Calculated properties

According to HSE06+D3, AlGeSe (R-3m) has a calculated min. direct gap of 1.48 eV, a calculated band gap with SOC of 0.95 eV, a density ρ of 4.26 g/cm^3 and a signed distance to the hull of all other phases (positive above) of 13 meV/atom.
According to HSE06, K2CuAsS4 (I-4) has a calculated energy band gap of 2.57 eV.
According to r²SCAN, Ge$_2$Si$_{13}$Ti$_{33}$ (I422) has an E$_f$ of -0.63 eV/atom.
At the GW (G0W0@r2SCAN) level, Cr$_2$Na$_2$O$_7$ (P-1) shows a calculated energy band gap of 5.27 eV.
At the r²SCAN level, ordered Ga$_{0.25}$Al$_{0.75}$N (Pmn2$_1$) shows a mean atomic volume of 10.7 A^3/atom.
According to r2SCAN+U, Ba$_{16}$F$_{48}$MoV$_7$ (P-1) has a mean atomic volume of 17.3 A^3/atom.
According to r²SCAN, Au$_6$B$_2$Pt$_9$ (P31m) has an incompressibility of 207 GPa.
At the r²SCAN level, Bi$_6$CuRh$_2$ (Cm) shows a modulus of rigidity of 16 GPa and an elastic modulus of 43 GPa.
Experimentally, Ga2Se3 (cubic, F-43m) has a formation enthalpy of -408.8 kJ/mol (298 K). According to r²SCAN, monoclinic Ga$_2$Se$_3$ has an E$_f$ of -0.70 eV/atom.
As measured, I2Pb (trigonal, P-3m1) has a formation enthalpy of -175.5 kJ/mol (298 K). According to r2SCAN+rVV10, I$_2$Pb (Pnnm) has an E$_f$ of -0.69 eV/atom.
At the r²SCAN level, the (0001) surface of N$_3$SiZr$_4$ (P6$_3$/mmc) shows an E$_{surf}$ of 2.26 J/m2.
At the r2SCAN+rVV10 level, Br$_3$CdIn (Cmcm) shows a calculated energy band gap of 2.69 eV.
According to r²SCAN, Ca2Sn3GeP4 (C2/m) has a density ρ of 4.42 g/cm^3, a signed distance to the hull of all other phases (positive above) of 33 meV/atom, a cohesive energy E$_c$ of 3.69 eV/atom and a D(E$_F$) of 0.06 per eV per atom.
According to r²SCAN, IrSn$_3$ (Cmce) has a calculated energy band gap of 0.00 eV.
According to r²SCAN, ordered Hf$_{0.5}$Ti$_{0.5}$O$_2$ (I4$_1$/amd) has a modulus of rigidity of 49 GPa and an elastic modulus of 137 GPa.
At the r²SCAN level, B$_5$C$_2$N$_3$Na$_2$ (C2) shows a mean atomic volume of 10.9 A^3/atom.
At the PBEsol level, Co$_2$InTh$_2$ (P4/mbm) shows an incompressibility of 114 GPa.
At the HSE06 level, RhSe$_4$TlZn$_2$ (P-3m1) shows a net magnetization of 0.00 μB per atom.
At the r²SCAN level, LiSrAlN2 (P21/c) shows a modulus of rigidity of 64 GPa and an elastic modulus of 156 GPa.
At the r²SCAN level, AlGd$_3$O (Pm-3m) shows an incompressibility of 85 GPa.
According to HSE06, Ag$_{14}$O$_{37}$Sb$_{12}$ (R3) has a calculated energy band gap of 1.19 eV.
At the r2SCAN+rVV10 level, Ag12Ti5SnS18 (P3) shows a mean atomic volume of 19.8 A^3/atom.
At the r²SCAN level, Al$_2$Ni$_3$Si (P4/mmm) shows a density ρ of 6.25 g/cm^3, a signed distance to the hull of all other phases (positive above) of 32 meV/atom, a cohesive energy E$_c$ of 4.88 eV/atom and a D(E$_F$) of 0.32 per eV per atom.
In the lab, LuO4V (I41/amd) shows a volume of 12.80 Å³/atom (298 K, diffraction). According to HSE06, zircon-type LuO$_4$V (I4$_1$/amd) has a mean atomic volume of 12.8 A^3/atom.
According to r2SCAN+rVV10, the (0001) surface of CaF$_6$Sr$_2$ (P-3m1) has an ionization potential of 8.15 eV.
At the r2SCAN+rVV10 level, Cl$_3$Dy$_2$N (Pbcn) shows an energy gain upon hole self-trapping of 0.53 eV, a single-particle level of the hole polaron measured from the VBM of 1.43 eV and a hole polaron hopping barrier of 0.10 eV.
According to HSE06 with spin-orbit coupling, As$_4$Si$_{27}$ (I-43m) has an E$_g$,dir − E$_g$ (HSE06+SOC) of 0.08 eV and a spin–orbit lowering of the HSE06 gap E$_g$ of 0.04 eV.
At the r2SCAN+rVV10 level, Sc5Te6Se2 (C2/m) shows a net magnetization of 0.00 μB per atom.
According to r²SCAN, Ca$_3$H$_4$O$_8$Si$_2$V$_2$ (P-1) has an E$_f$ of -2.18 eV/atom.
At the r2SCAN+rVV10 level, Pd4PtIn2Al (Pbam) shows an E$_f$ of -0.68 eV/atom.
In experiments on YVO4 (I41/amd), the density is 4.22 g/cm³ (298 K). According to r2SCAN+rVV10, YVO4 (I41/amd) has a density ρ of 4.28 g/cm^3, a signed distance to the hull of all other phases (positive above) of -194 meV/atom and a cohesive energy E$_c$ of 6.78 eV/atom.
According to HSE06, C$_8$F$_{15}$Hg (P-1) has a calculated energy band gap of 5.30 eV.